First-principles data

Ga3Al2P2As3 [Imm2] by mBJ -> theoretical smallest direct gap 2.182 eV
Al2AsSb [R3m], strained +1.2% in shear between [0001] and [1-100] by PBEsol+D3(BJ) -> theoretical smallest direct gap 0.581 eV
bismuth(III) telluride (Bi2Te3) [R-3m], -1.6% isotropic strain within the (0001) plane by PBE+D3(BJ) -> theoretical smallest direct gap 0.347 eV; vs observed: unstrained Bi2Te3 (R-3m): smallest direct gap = 0.18 eV
gallium(II) telluride (GaTe) [P63mc] by HSE06@PBE -> theoretical smallest direct gap 1.084 eV; vs observed: GaTe (P63/mmc): smallest direct gap = 1.45 eV (film, optical transmission)
Zr3Ge3N8 [R3] by DFT (PBEsol) -> theoretical smallest direct gap 2.327 eV
GeSi3O8 [P3m1] by HSE06 hybrid DFT -> theoretical smallest direct gap 6.591 eV
MgZn2HgSe4 [Pmm2], (001) biaxial strain, ε∥ = +1%, ε⊥ = 0 by HSE06@PBE -> theoretical smallest direct gap 1.472 eV
Te3MoO12 [R-3], +0.5% isotropic strain within the (0001) plane by DFT (PBE) -> theoretical smallest direct gap 1.748 eV